First-principles data

We ran r2SCAN linear response, Monte Carlo on AgHgMnI$_{5}$ in P2$_{1}$, #4 (transition: Néel) and found that its Néel temperature by linear response is 55 K. When CsFeO$_{2}$ in I-42d, #122 is calculated with r2SCAN linear response, Monte Carlo, the Néel temperature by linear response is 1055 K. When Ca$_{3}$Fe$_{2}$O$_{4}$Br$_{2}$ in I4/mmm, #139 is calculated with r2SCAN linear response, Monte Carlo, the Néel temperature by linear response is 153 K. We ran r2SCAN linear response, Monte Carlo on LiNi$_{2}$FeO$_{4}$ in I4/mmm, #139 (transition: Néel) and found that its Néel temperature by linear response is 350 K. We ran PBE+U linear response, Monte Carlo on VPS$_{3}$ (vanadium phosphorus trisulfide) in R-3, #148 (transition: Néel) and found that its Néel temperature by linear response is 260 K. When Cs$_{2}$CoPdF$_{6}$ in P4/mmm, #123 (transition: Néel) is calculated with r2SCAN linear response, Monte Carlo, the Néel temperature by linear response is 470 K. When Ba2SmFe3O8 in P4/mmm is calculated with r2SCAN linear response, Monte Carlo, the Néel temperature by linear response is 691 K. When Ca$_{3}$Cu$_{2}$O$_{4}$Br$_{2}$ in I4/mmm, #139 is calculated with r2SCAN linear response, Monte Carlo, the Néel temperature by linear response is 262 K. We ran r2SCAN linear response, Monte Carlo on Rb$_{2}$NiPdF$_{6}$ in P4/mmm, #123 (transition: Néel) and found that its Néel temperature by linear response is 506 K. We ran r2SCAN linear response, Monte Carlo on CoO2 in R-3m and found that its Néel temperature by linear response is 77 K. When KRuO$_{3}$ in R-3, #148 (transition: Néel) is calculated with r2SCAN linear response, Monte Carlo, the Néel temperature by linear response is 394 K. We ran r2SCAN linear response, Monte Carlo on KIr(PO4)2 in C2/m and found that its Néel temperature by linear response is 31 K. We ran r2SCAN linear response, Monte Carlo on Sr$_{2}$NiO$_{2}$Cl$_{2}$ in I4/mmm, #139 and found that its Néel temperature by linear response is 175 K. When CrTiO$_{3}$ in P-1, #2 is calculated with r2SCAN linear response, Monte Carlo, the Néel temperature by linear response is 316 K. In experiments on CrTiO3 (corundum, R-3c), the Néel temperature is 135 K. When LiRuO$_{3}$ in R32, #155 is calculated with r2SCAN linear response, Monte Carlo, the Néel temperature by linear response is 666 K. We ran r2SCAN linear response, Monte Carlo on chalcopyrite copper iron sulfide and found that its Néel temperature by linear response is 717 K. In experiments on it, the Néel temperature is 550 °C, or 823 K (chalcopyrite). We ran r2SCAN linear response, Monte Carlo on NiAs-type manganese telluride (transition: Néel) and found that its Néel temperature by linear response is 388 K. Measurements on it find a Néel temperature of 307 K (NiAs (B8_1) type, from susceptibility maximum, resistivity and specific heat anomalies). We ran r2SCAN linear response, Monte Carlo on WBO$_{4}$ in I4$_{1}$/amd, #141 (transition: Néel) and found that its Néel temperature by linear response is 129 K. When CsCoO2 in I-42d is calculated with r2SCAN linear response, Monte Carlo, the Néel temperature by linear response is 539 K. Measurements on CsCoO2 (Cmce) find a Néel temperature of 423.7 K (by muon-spin relaxation). We ran PBE+U linear response, Monte Carlo on K$_{2}$NiMnCl$_{6}$ in P4/m, #83 (transition: Néel) and found that its Néel temperature by linear response is 164 K. We ran r2SCAN linear response, Monte Carlo on KMnCl$_{3}$ (potassium manganese chloride) in P4/mbm, #127 and found that its Néel temperature by linear response is 126 K. Experiment gives KMnCl3 (α) a Néel temperature of 98 K. When K$_{2}$NiPdF$_{6}$ in P4/mmm, #123 is calculated with r2SCAN linear response, Monte Carlo, the Néel temperature by linear response is 591 K. We ran r2SCAN linear response, Monte Carlo on Sr$_{2}$FeO$_{3}$F in P4/mmm, #123 and found that its Néel temperature by linear response is 655 K. Experimentally, Sr2FeO3F (K2NiF4 type) has a Néel temperature of 358 K. When SrOs$_{2}$O$_{6}$ in R32, #155 is calculated with r2SCAN linear response, Monte Carlo, the Néel temperature by linear response is 822 K. We ran r2SCAN linear response, Monte Carlo on BaMnZnP$_{2}$ in P4$_{2}$/mmc, #131 and found that its Néel temperature by linear response is 499 K. We ran r2SCAN linear response, Monte Carlo on NaFeAs in P4/nmm and found that its Néel temperature by linear response is 169 K. When it is measured, the Néel temperature is 40 K (approximate, spin-density-wave order). We ran PBE+U linear response, Monte Carlo on Fe3TiO6 in P-1 (transition: Néel) and found that its Néel temperature by linear response is 249 K. When Sr3FeSbO7 in I4mm is calculated with r2SCAN linear response, Monte Carlo, the Néel temperature by linear response is 341 K. We ran r2SCAN linear response, Monte Carlo on CuMnWS$_{4}$ in P-42c, #112 (transition: Néel) and found that its Néel temperature by linear response is 165 K. We ran r2SCAN linear response, Monte Carlo on La2NiO4 in I4/mmm and found that its Néel temperature by linear response is 271 K. Experimentally, La2NiO4 (orthorhombic Bmab, Cmce) has a Néel temperature of 327 K (oxygen excess near zero, sample dependent). We ran r2SCAN linear response, Monte Carlo on KFeF$_{4}$ (potassium tetrafluoroferrate(III)) in Cmcm, #63 and found that its Néel temperature by linear response is 195 K. In the lab, KFeF4 (Cmcm) shows a Néel temperature of 137 K. We ran r2SCAN linear response, Monte Carlo on SrCrO$_{2}$ in P4/mmm, #123 and found that its Néel temperature by linear response is 594 K.